DFT results

[M06-SX] monoclinic Ag₂S₃Si (P2₁/c, #14), Pt-for-Ag substitution (4-fold site), substituted fraction x = 1/8 (remark: doubtful: a hybrid seldom loses a moment, so this one has probably kept a false state from its start): theoretical largest energy gap near the Fermi level = 1.696 eV, theoretical highest occupied to lowest unoccupied eigenvalue gap = 0.000 eV, total spin moment ms of the cell = 0.000 μ_B, largest atomic spin magnetic moment = 0.000 μ_B
[TPSSh] vesignieite BaCu₃H₂O₁₀V₂ (C2/m, #12), neutral vacancy on the Cu sublattice (2-fold site), supercell of 36 atoms (remark: not the ground state; doubtful: the cells may be in different spin or electronic states, so their differences needn't come from the stated change): theoretical largest energy gap near the Fermi level = 1.085 eV, total spin moment ms of the cell = 5 μ_B, largest atomic spin magnetic moment = 0.850 μ_B
[GW (G₀W₀@r2SCAN)] zircon-type O₄SiZr: theoretical largest energy gap near the Fermi level = 6.875 eV, theoretical highest occupied to lowest unoccupied eigenvalue gap = 6.875 eV [measured: band gap = 6.5 eV (body-centred tetragonal, approximate)]
[hybrid DFT (HSE06)] rock-salt OSr (Fm3̄m, #225), W-for-Sr substitution, substituted fraction x = 1/16 (remark: doubtful: the moment doesn't fit the electron count, so bands are partly filled on this k-mesh): theoretical largest energy gap near the Fermi level = 2.361 eV, theoretical highest occupied to lowest unoccupied eigenvalue gap = 0.000 eV, total spin moment ms of the cell = 3 μ_B, largest atomic spin magnetic moment = 2.232 μ_B [measured: undoped OSr (Fm-3m): band gap = 5.8 eV]
[DFT (r2SCAN)] tetragonal copper mercury gallium sulfide (CuHg₂GaS₄) (I4̄, #82), Al-for-Hg substitution (site 1 of 2), substituted fraction x = 1/8: theoretical largest energy gap near the Fermi level = 0.296 eV, theoretical highest occupied to lowest unoccupied eigenvalue gap = 0.000 eV
[hybrid DFT (HSE06)] monoclinic zinc selenide (ZnSe) (Cm, #8), Mg-for-Zn substitution (site 3 of 6), substituted fraction x = 1/18: theoretical largest energy gap near the Fermi level = 2.490 eV, theoretical highest occupied to lowest unoccupied eigenvalue gap = 2.490 eV [measured: undoped ZnSe (F-43m): band gap = 2.58 eV (298 K)]
[hybrid DFT (HSE06)] monoclinic rubidium palladium mercury chloride (Rb₂PdHg₂Cl₈) (C2/m, #12), neutral vacancy on the Hg sublattice, supercell of 26 atoms: theoretical largest energy gap near the Fermi level = 2.314 eV, theoretical highest occupied to lowest unoccupied eigenvalue gap = 2.314 eV
[mBJ] monoclinic GeSi₂ (P2/m, #10), Al-for-Si substitution (next to 2 Ge and 2 Si), substituted fraction x = 1/16: theoretical largest energy gap near the Fermi level = 0.817 eV, theoretical highest occupied to lowest unoccupied eigenvalue gap = 0.000 eV
[HLE16] CuInTe2 (I-42d), Zr substituting for In, 1 in 10 (remark: doubtful): theoretical largest energy gap near the Fermi level = 0.443 eV [measured: undoped CuInTe2 (I-42d): band gap = 0.95 eV]
[hybrid DFT (HSE06)] CdSb2 (I4122), neutral Cd interstitial, 24-atom cell: theoretical largest energy gap near the Fermi level = 0.256 eV, theoretical highest occupied to lowest unoccupied eigenvalue gap = 0.000 eV
[DFT (r2SCAN)] Mg2Cd2Se3Te (Cm), Tl substituting for Cd (next to 4 Se), 1 in 8: theoretical largest energy gap near the Fermi level = 0.957 eV, theoretical highest occupied to lowest unoccupied eigenvalue gap = 0.074 eV
[hybrid DFT (HSE06)] chalcopyrite CdSnAs2 (I-42d), Mn substituting for Cd, 1 in 8: theoretical largest energy gap near the Fermi level = 0.214 eV, theoretical highest occupied to lowest unoccupied eigenvalue gap = 0.214 eV, total spin moment ms of the cell = 5 μ_B, largest atomic spin magnetic moment = 4.479 μ_B [measured: undoped CdSnAs2 (chalcopyrite, I-42d): band gap = 0.26 eV]
[DFT (PBEsol)] LiSr2CuO4 (P4/mmm), Na substituting for Li, 1 in 4: theoretical largest energy gap near the Fermi level = 0.252 eV, theoretical highest occupied to lowest unoccupied eigenvalue gap = 0.252 eV
[hybrid DFT (HSE06)] cubic ordered Hg₀.₇₅Zn₀.₂₅S (P4̄3m, #215), neutral Zn interstitial, supercell of 32 atoms: theoretical largest energy gap near the Fermi level = 1.016 eV, theoretical highest occupied to lowest unoccupied eigenvalue gap = 1.016 eV
[hybrid DFT (HSE06)] Hf3SnO8 (P2): theoretical largest energy gap near the Fermi level = 5.506 eV, theoretical highest occupied to lowest unoccupied eigenvalue gap = 5.506 eV
[rVV10] orthorhombic ordered Si₀.₅Ge₀.₅ (Imm2, #44): theoretical largest energy gap near the Fermi level = 0.445 eV, theoretical highest occupied to lowest unoccupied eigenvalue gap = 0.445 eV [measured: Si0.5Ge0.5 (alloy, amorphous): optical gap = 1.45 eV (film, hydrogenated a-Si,Ge:H, about 50 at.% Ge, glow discharge, Tauc plot)]
[hybrid DFT (HSE06)] WZ AsGa, S-for-As substitution, substituted fraction x = 1/24: theoretical largest energy gap near the Fermi level = 1.194 eV, theoretical highest occupied to lowest unoccupied eigenvalue gap = 0.000 eV [measured: undoped AsGa (ZnS type, F-43m): band gap = 1.35 eV (298 K)]
[DFT (r2SCAN)] tetragonal lithium indium aluminum selenide (Li₂InAlSe₄) (I4̄2m, #121), neutral Al on the Li site, supercell of 40 atoms: theoretical largest energy gap near the Fermi level = 1.852 eV, theoretical highest occupied to lowest unoccupied eigenvalue gap = 0.000 eV
[DD-r2SCANH] monazite-type LaAsO4 (P21/c): theoretical largest energy gap near the Fermi level = 7.870 eV, theoretical highest occupied to lowest unoccupied eigenvalue gap = 7.870 eV
[hybrid DFT (HSE06)] tetragonal KNbO₃, Na-for-K substitution, substituted fraction x = 1/8: theoretical largest energy gap near the Fermi level = 2.979 eV, theoretical highest occupied to lowest unoccupied eigenvalue gap = 2.979 eV
[vdW-DF3-opt2] Rb2MgCl2I2 (I4/mmm): theoretical largest energy gap near the Fermi level = 3.443 eV, theoretical highest occupied to lowest unoccupied eigenvalue gap = 3.443 eV
[DFT (PBEsol)] tetragonal yttrium gallium aluminum nitride (YGaAl₆N₈) (P4̄2m, #111), neutral vacancy on the Al sublattice (site 2 of 3), supercell of 32 atoms: theoretical largest energy gap near the Fermi level = 1.981 eV, theoretical highest occupied to lowest unoccupied eigenvalue gap = 0.000 eV
[DFT (r2SCAN)] ecandrewsite (O₃TiZn), Au-for-Zn substitution, substituted fraction x = 1/8: theoretical largest energy gap near the Fermi level = 1.034 eV, theoretical highest occupied to lowest unoccupied eigenvalue gap = 0.738 eV [measured: undoped O3TiZn (R-3): band gap = 3.1 eV]
[DFT (PBEsol)] rhombohedral ordered In₀.₅Ga₀.₅F₃ (R3̄, #148): theoretical largest energy gap near the Fermi level = 4.490 eV, theoretical highest occupied to lowest unoccupied eigenvalue gap = 4.490 eV